Simulation summary

formula & space group & system & lab value & theory & remark & result \\
\hline
In3GaSe2S2 & #160 & uniaxial strain ∥ [11-20]: -1.5% & - & r²SCAN+D3(BJ) & - & strain energy 1.403 meV atom⁻¹; stress along the uniaxial loading direction (positive for tension) -1.133 GPa \\
LaZrNbO6 & #149 & - & - & DFT (LDA) & - & mean atomic volume 13.8 Å3/atom \\
Be2GeSiP4 & #82 & - & - & GAM & - & harmonic mean of the directional hole effective masses 0.308 m0 \\
HfAu4Al & #65 & - & - & DFT-PBEsol & without LO-TO splitting & highest-frequency Γ mode without LO–TO splitting 195 cm^-1 \\
RbCsAg3AuSb2 & Cm & - & - & DFT-HSE06 & - & mean atomic volume 39.3 Å3/atom \\
Te (tellurium) & #152 & - & - & DFT-HSE06 & - & min. optical phonon freq. at Γ (imag. as negative) 82.92 cm^-1 \\
Rb4AuBr3 & #65 & - & - & PET-OMAD-S (machine-learned potential) & without LO-TO splitting & highest-frequency Γ mode without LO–TO splitting 91 cm^-1 \\
TiMo2TaSi4 & #25 & uniaxial strain ∥ [010]: +1.5% & - & DFT-r2SCAN & - & min. optical phonon freq. at Γ (imag. as negative) 71.76 cm^-1 \\
orthorhombic barium disilicide & - & - & BaSi2 (Pnma): smallest direct gap 1.39 eV (film, 500 nm, 295 K, direct absorption edge from photocurrent spectrum) & GW (G0W0@r²SCAN) & - & computed smallest direct gap 1.545 eV \\
TiNiPd2 & #123 & at 6 gigapascals & - & EAM (force field) & - & mean atomic volume 14.2 Å3/atom \\
HfP2 (hafnium diphosphide) & #191 & - & HfP2 (Pnma): density 8.165 g/cm³ (X-ray) & DFT-r2SCAN & - & density ρ 8.300 g/cc; average nearest-neighbor distance 2.538 Å; cell parameter a 4.093 Å; unit-cell parameter c 3.315 Å; average distance from the P site to its 3 nearest neighbors 2.363 Å \\
Cs4KClI4 & #71 & - & - & optB86b-vdW & doubtful: it includes the strain energy of another functional's geometry & excess enthalpy over a mechanical mixture of Immm Cs5ClI4 and Immm K5ClI4 8.556 meV atom⁻¹ \\